Computed values

mBEEF predicts that orthorhombic Ga3 In2 P4 Sb1 (Imm2) has a V/N of 24 Å^3/atom.
r2SCAN+SOC gives rhombohedral Al1 Bi4 In3 (R3m) a density of electronic states g(E) within roughly 0.2 eV on either side of the Fermi level of 0.079 states/eV per atom.
r2SCAN gives ullmannite-type IrSbS a static relative permittivity of 19.
HSE06 predicts that cubic Cu1 In1 Pd1 Y1 (F-43m) has a V/N of 19 Å^3/atom.
HSE06 gives V4AuCuC2 (P-6m2) (remark: doubtful: it includes the strain energy of another functional's geometry) an enthalpy of formation of -0.4 eV per atom.
r2SCAN+D3(BJ) gives rhombohedral K1 Nb1 Se3 (R-3) (remark: doubtful) a static relative permittivity of 14.
BLYP gives orthorhombic Ge1 Si1 Sn2 (Pmm2) (-0.75% [010] uniaxial strain) a density of electronic states g(E) within roughly 0.2 eV on either side of the Fermi level of 0.108 states/eV per atom, an E(ε) − E(0) of 0.326 meV per atom and an axial stress under uniaxial loading (tensile positive) of -0.512 GPa.
rigid-ion Morse (force field) predicts that orthorhombic Mg1 O4 Sc2 (Cmcm) has a minimum optical phonon frequency ω$_{min}$ at the Γ point (imaginary modes negative) of -25.68 cm-1.
HSE06 gives tetragonal Lu3 Ni2 Rh1 (P4/mmm) (cell parameters taken from Sc$_3$RhNi$_2$) a density of electronic states g(E) within roughly 0.2 eV on either side of the Fermi level of 0.404 states/eV per atom.
HSE06 gives tetragonal Au1 Ba1 Si1 Zn2 (I4mm) a density of electronic states g(E) within roughly 0.2 eV on either side of the Fermi level of 0.314 states/eV per atom.
r2SCAN gives rhombohedral Al2 In3 N2 P3 (R3m) a lattice parameter along the a axis of 3.791 Å, a lattice parameter c of 46.46 Å, a crystallographic density D$_x$ of 4.473 g cm⁻³, an average nearest-neighbor distance ⟨d$_{NN}$⟩ of 2.215 Å, a shortest Al–neighbor distance in the first coordination shell of 1.870 Å and a longest center-to-vertex distance in the Al coordination polyhedron of 2.347 Å.
r2SCAN predicts that γ′-Ni$_3$Al (Pm-3m) has a lattice parameter along the a axis of 3.526 Å, a crystallographic density D$_x$ of 7.690 g cm⁻³, an average nearest-neighbor distance ⟨d$_{NN}$⟩ of 2.494 Å and an average distance from Ni to its 12 nearest neighbors of 2.494 Å. When it is measured, a = 3.57 Å (γ') and the density is 7.5 g/cm³.
PBEsol gives Mg3Hf3Ir3InGa2 (Imm2) a V/N of 16 Å^3/atom.
r2SCAN gives tetragonal Al1 Cd1 Mg1 Pt2 (I-4m2) a density of electronic states g(E) within roughly 0.2 eV on either side of the Fermi level of 0.210 states/eV per atom.
r2SCAN+rVV10 gives cubic Ni4 Pd1 W1 (F-43m) (remark: doubtful: it includes the strain energy of another functional's geometry) an enthalpy of formation of 0.0 eV per atom.
r2SCAN predicts that orthorhombic Ag1 Ti1 (Pmma) has a V/N of 17 Å^3/atom. In experiments on Ag1 Ti1 (P4/mmm), the volume is 17.17 Å³/atom (diffraction).
DSH predicts that tetragonal Al1 Ga2 P3 (I-4m2) ((001)-plane biaxial strain: +1.5%, cell clamped out of plane) has a theoretical minimum direct energy gap of 2.532 eV.
r2SCAN+rVV10 gives monoclinic Br1 Cl2 Hf1 I1 (Pc) a V/N of 32 Å^3/atom.
LDA predicts that tetragonal Ge2 Nb1 O8 Y1 (I-4m2) has an enthalpy of formation of -2.6 eV per atom.
r2SCAN gives trigonal C1 Hf2 N4 (P-3m1) ([0001] axis strained by +2%, remaining dimensions unchanged) an E(ε) − E(0) of 4.938 meV per atom and an axial stress under uniaxial loading (tensile positive) of 6.822 GPa.
r2SCAN+D4 gives monoclinic Ag5 F1 H4 (C2/m) a density of electronic states g(E) within roughly 0.2 eV on either side of the Fermi level of 0.088 states/eV per atom.
BEEF-vdW predicts that RhIn2 (Fm-3m) has a single-crystal elastic constant C44 of 25.93 GPa, an isotropically averaged Drude plasma energy of 6.766 eV, a directionally averaged resistivity–mean free path product of 9.403 10⁻¹⁶ Ω m², an isotropic Poisson ratio (VRH) of 0.358, an isotropic aggregate V$_P$ of 3.774 km/s and a transverse sound velocity v$_t$ of the polycrystalline aggregate of 1.774 km/s.
HISS gives hexagonal Fe1 Si1 (P6/mmm) (remark: doubtful) a spin polarization ratio near the Fermi energy of 10.36 %.
LDA gives monoclinic Cr2 Fe1 S4 (C2/m) (at 3 GPa) a V/N of 12 Å^3/atom. Experimentally, Cr2 Fe1 S4 (Fd-3m) at ambient pressure has a volume of 17.85 Å³/atom (diffraction).